Simulation summary

* Au2BiScO4 (P-3m1): hybrid DFT (HSE06) calculated min. direct gap 2.905 eV
* GeSi2O6 (C2), +1% (001) biaxial strain: HSE06@PBE calculated min. direct gap 6.846 eV
* ordered ScGa0.5Al0.5O3 (Cm), +1.2% (100) biaxial strain: DFT (LDA) calculated min. direct gap 3.753 eV
* cubic ZnTe: DFT-PBEsol calculated min. direct gap 0.980 eV; vs observed: band gap = 2.26 eV